Simulation summary

rocksalt NaBr (space group Fm-3m, no. 225), -2.4% biaxial strain parallel to (001); PBE+D3(BJ); volume: 24.6 Å³ per atom; vs observed: unstrained NaBr (Fm-3m): volume = 26.64 Å³/atom (diffraction)
LiBiTeO6 (space group Imma, no. 74), +1.5% biaxial strain parallel to (001); PBEsol; volume: 15.8 Å³ per atom
Tl2Y2S3O (space group Pm); PBEsol; volume: 23.6 Å³ per atom
Zr2N2O (space group I4/mmm, no. 139); PBEsol; volume: 17.5 Å³ per atom
SrPbRu2O6 (space group I-42m, no. 121), +1% biaxial strain parallel to (110); MACE-MPA-0 (machine-learned potential); volume: 12.8 Å³ per atom
LaScO3 (space group P3m1, no. 156); PET-OMat-S (machine-learned potential); volume: 14.2 Å³ per atom; vs observed: LaScO3 (Pnma): volume = 13.31 Å³/atom (diffraction)
BiSbTe3 (space group Cm); PET-MAD-S 1.6+D3(BJ) (machine-learned potential); volume: 34.0 Å³ per atom
Si2CSn (space group Pmm2, no. 25); PET-OMat-S (machine-learned potential); volume: 17.9 Å³ per atom